Computed values

## InAcSe₂ in R3̄m
PET-OMat-S (machine-learned potential) results
remark: without LO-TO splitting
top optical phonon: 132 cm-1

## CrN in P6₃mc, at the lattice parameters of MoN
DFT-PBEsol results
remark: doubtful; without LO-TO splitting
top optical phonon: 585 cm-1
lab value: CrN (Fm-3m): highest zone-centre phonon 403 cm⁻¹ (film, 300 K, far-infrared ellipsometry)

## In₇P₂As₃Sb₂ in R3m
PET-OMat-S (machine-learned potential) results
remark: without LO-TO splitting
top optical phonon: 291 cm-1

## MgLaAgIn in F-43m
PET-OMAD-S (machine-learned potential) results
remark: without LO-TO splitting
top optical phonon: 158 cm-1

## ZnZr₂Ag₂ in I4/mmm
DFT-PBEsol results
remark: without LO-TO splitting
top optical phonon: 199 cm-1

## La₄PAsSb₂ in P2/m, -1% axial strain in the [001] direction
DFT-PBEsol results
remark: without LO-TO splitting
top optical phonon: 209 cm-1

## CuFr₅O₂Te in P4/mmm, (110) biaxial strain, ε = -1%
DFT-r2SCAN results
remark: without LO-TO splitting
top optical phonon: 612 cm-1

## Be2CdZn2S5 in R3m, +3% biaxial strain in the (11-20) plane, other dimensions held
DFT-r2SCAN results
remark: without LO-TO splitting
top optical phonon: 592 cm-1

## GaLi₂ in Cmcm, +1% axial strain in the [010] direction
DFT-HSE06 results
remark: without LO-TO splitting
top optical phonon: 411 cm-1

## SnZnSe2 in P63mc
rVV10 results
remark: without LO-TO splitting
top optical phonon: 217 cm-1

## MgPt₃ in Pm3̄m
PET-MAD-S 1.6 (machine-learned potential) results
remark: without LO-TO splitting
top optical phonon: 279 cm-1

## Ru₃WSi₄ in R3
DFT-HSE06 results
remark: without LO-TO splitting
top optical phonon: 450 cm-1

## MgSiPAs in I212121
BEEF-vdW results
remark: without LO-TO splitting
top optical phonon: 444 cm-1

## HgO2 in Pa-3, at 5 GPa
MACE-MPA-0 (machine-learned potential) results
remark: without LO-TO splitting
top optical phonon: 744 cm-1

## RhV in Cmmm, +0.8% axial strain in the [001] direction
DFT-r2SCAN results
remark: without LO-TO splitting
top optical phonon: 328 cm-1

## Ca2ZnPtN in P4/mmm
DFT-r2SCAN results
remark: without LO-TO splitting
top optical phonon: 657 cm-1